HSE12 gives Lu4HfZrN6 (C2/m) a theoretical band-gap energy of 0.00 eV.
optPBE-vdW predicts that C4Sn2TiV (P3m1, no. 156) has a theoretical band-gap energy of 0.00 eV.
TPSSh predicts that K2AlGaS4 (C2) has a theoretical band-gap energy of 4.32 eV.
rSCAN predicts that monoclinic HfO2 (P2_1/c, no. 14) (at 2 GPa) has a theoretical band-gap energy of 4.56 eV. In experiments on HfO2 (monoclinic, P21/c) at ambient pressure, the band gap is 6.0 eV (approximate).
HSE06 gives GePtTa (P2_1/m, no. 11) (on the lattice of VPtGe) a theoretical band-gap energy of 0.00 eV.
HSE06 predicts that NbO4Y (I4_1/amd, no. 141) has a theoretical band-gap energy of 5.77 eV. Experiment gives NbO4Y (C2/c) an optical gap of 4.4 eV (at an unstated temperature, from Tauc plots of transmittance, on a single crystal).
PBEsol gives Ga4N5Sc (I-4m2, no. 119) a theoretical band-gap energy of 1.78 eV.
M06-SX gives Hf2S2Se4Zr (P3m1, no. 156) a theoretical band-gap energy of 1.33 eV.
HSE06 predicts that GaSn2Zr (I4/mmm, no. 139) has a theoretical band-gap energy of 0.00 eV.
HSE06 gives InAl2N3 (P3m1) (+1.5% uniaxial strain along [0001]) a theoretical band-gap energy of 2.17 eV.
HSE06 predicts that CuNbO3 (R-3, no. 148) has a theoretical band-gap energy of 2.74 eV. Experimentally, CuNbO3 (C2/m) has a band gap of 2.0 eV (approximate value).
HISS gives Ge2NiPdSi2 (R-3m, no. 166) a theoretical band-gap energy of 0.00 eV.
vdW-DF3-opt2 predicts that NaHf2N3 (P-3m1) (+0.5% biaxial strain in the (0001) plane) has a theoretical band-gap energy of 1.98 eV.
HSE06 gives Cl5ORb2W (I4mm, no. 107) a theoretical band-gap energy of 0.00 eV.
LDA gives 4H-Ag (P6_3/mmc, no. 194) (+2% biaxial strain in the (0001) plane) a theoretical band-gap energy of 0.00 eV. In experiments on unstrained Ag (Fm-3m), the band gap is 0 eV (a metal, no gap).
r2SCAN0 gives AlGaS3 (R32, no. 155) a theoretical band-gap energy of 3.21 eV.
HSE06 predicts that Cd4HgTe5 (R3m, no. 160) (at 8 GPa) has a theoretical band-gap energy of 1.42 eV. Measurements on Cd4HgTe5 (alloy, F-43m) at ambient pressure find a band gap of 1.05 eV (300 K, optical transmission).
HSE06 gives Fe2Ga2S5 (P-3m1, no. 164) (+2.4% uniaxial strain along [11-20]) (remark: not the ground state) a theoretical band-gap energy of 1.57 eV.
evGW0@PBEsol gives AuSSeY (Cmm2, no. 35) a theoretical band-gap energy of 0.97 eV.
HSE06 predicts that AuMgNNi2 (P4/mmm, no. 123) has a theoretical band-gap energy of 0.00 eV.
QSGW gives C2CsCu (P4/mmm, no. 123) a theoretical band-gap energy of 4.66 eV.
PBEsol+DMFT gives anduoite (As2Ru) (+3% uniaxial strain along [001]) a theoretical band-gap energy of 0.44 eV. Experiment gives unstrained As2Ru (Pnnm) an optical gap of 0.8 eV (300 K, direct, approximate).
PBE0-1/3 gives Sr2MgMoO6 (P-1) a theoretical band-gap energy of 5.05 eV. When it is measured, the optical gap is 2.7 eV (at room temperature, from the onset of optical absorption).
r2SCAN+D3(BJ) predicts that CsRbKBi (F-43m) (on the lattice of CsRbKSb) has a theoretical band-gap energy of 1.24 eV.